Calculated properties

r2SCAN+D4 predicts that jadarite LiNaHSiB3O8 has an elastic constant C33 of 132 GPa, an elastic constant C44 of 35.1 GPa and an elastic constant C66 of 31.0 GPa.

vdW-DF-cx gives D024 Ni3Ti an elastic constant C33 of 397 GPa, an elastic constant C44 of 92.2 GPa and an elastic constant C66 of 112 GPa.

r2SCAN+D3 gives orthorhombic BaV2O6·H2O (P2_12_12_1) an elastic constant C33 of 33.1 GPa, an elastic constant C44 of 18.8 GPa and an elastic constant C66 of 27.9 GPa.

DFT (PBEsol) predicts that cubic lithium (Im-3m) has an elastic constant C33 of 14.7 GPa, an elastic constant C44 of 11.3 GPa and an elastic constant C66 of 11.3 GPa. Experiment gives Li (Im-3m) a C44 of 10.8 GPa (single crystal).

DFT (PBE) gives skutterudite iridium triarsenide an elastic constant C33 of 252 GPa, an elastic constant C44 of 80.0 GPa and an elastic constant C66 of 80.0 GPa.

HSE06 hybrid DFT predicts that InTi2C MAX phase has an elastic constant C33 of 277 GPa, an elastic constant C44 of 97.9 GPa and an elastic constant C66 of 126 GPa.

optB88-vdW predicts that cubic rhodium triantimonide (Im-3) has an elastic constant C33 of 172 GPa, an elastic constant C44 of 44.9 GPa and an elastic constant C66 of 44.9 GPa.

RPBE predicts that cubic perovskite potassium magnesium fluoride has an elastic constant C33 of 99.8 GPa, an elastic constant C44 of 41.0 GPa and an elastic constant C66 of 41.0 GPa. Experiment gives KMgF3 (Pm-3m) a C44 of 50 GPa (298 K, ultrasonic pulse superposition).